[GGA-PBE] AuLi4 [R-3m] (remark: without LO-TO splitting): highest-frequency Γ mode without LO–TO splitting = 351 cm⁻¹
[MACE-MPA-0 (machine-learned potential)] KSrNbSbO6 [F-43m] (remark: without LO-TO splitting): highest-frequency Γ mode without LO–TO splitting = 578 cm⁻¹
[PET-MAD-S 1.6 (machine-learned potential)] MgHg2PAs [P3m1] (remark: without LO-TO splitting): highest-frequency Γ mode without LO–TO splitting = 173 cm⁻¹
[non-SCC DFTB (tight binding)] orthorhombic tridymite (SiO2) [C2221], -2% biaxial strain in the (001) plane (remark: without LO-TO splitting): highest-frequency Γ mode without LO–TO splitting = 1240 cm⁻¹; vs measured: unstrained SiO2 (P42/mnm): highest zone-centre phonon 966.2 cm⁻¹ (Raman)
[r²SCAN] Sc5YN6 [P4/mmm] (remark: without LO-TO splitting): highest-frequency Γ mode without LO–TO splitting = 670 cm⁻¹
[GGA-PBEsol] GeSnSSe [R3m] (remark: without LO-TO splitting): highest-frequency Γ mode without LO–TO splitting = 205 cm⁻¹
[GGA-PBE] RbPbCl3 [Pm-3m], at 2 GPa (remark: without LO-TO splitting): highest-frequency Γ mode without LO–TO splitting = 176 cm⁻¹
[r²SCAN] GeSi3 [P-4m2] (remark: without LO-TO splitting): highest-frequency Γ mode without LO–TO splitting = 495 cm⁻¹; vs measured: Si0.75Ge0.25 (diamond-type random alloy, Fd-3m): highest zone-centre phonon 502 cm⁻¹ (film, 300 K, Raman scattering)
[PET-OMat-S (machine-learned potential)] TiVMnRu [P4mm] (remark: without LO-TO splitting): highest-frequency Γ mode without LO–TO splitting = 360 cm⁻¹
[DFT-LDA] beta-NiZn [Pm-3m] (remark: without LO-TO splitting): highest-frequency Γ mode without LO–TO splitting = 260 cm⁻¹
[SevenNet-0 (machine-learned potential)] HfPbSiGeO8 [Imm2] (remark: without LO-TO splitting): highest-frequency Γ mode without LO–TO splitting = 785 cm⁻¹
[r²SCAN] ZrMoN2 [P-6m2] (remark: without LO-TO splitting): highest-frequency Γ mode without LO–TO splitting = 610 cm⁻¹
[GGA-PBEsol] LiCoOSe [R3m], at 4.5 GPa (remark: without LO-TO splitting): highest-frequency Γ mode without LO–TO splitting = 425 cm⁻¹
[PET-MAD-S 1.6 (machine-learned potential)] In3AlSb3As [R3m] (remark: without LO-TO splitting): highest-frequency Γ mode without LO–TO splitting = 304 cm⁻¹
[DFT-LDA] 4H-Ge [P63/mmc], +2.25% shear strain between [1-100] and [0001] (remark: without LO-TO splitting): highest-frequency Γ mode without LO–TO splitting = 297 cm⁻¹; vs measured: unstrained Ge (Fd-3m): highest zone-centre phonon 301 cm⁻¹ (Raman spectroscopy)
[PET-OMAD-S+D3(BJ) (machine-learned potential)] InAlO3 [P63/mmc], at 3 GPa (remark: without LO-TO splitting): highest-frequency Γ mode without LO–TO splitting = 784 cm⁻¹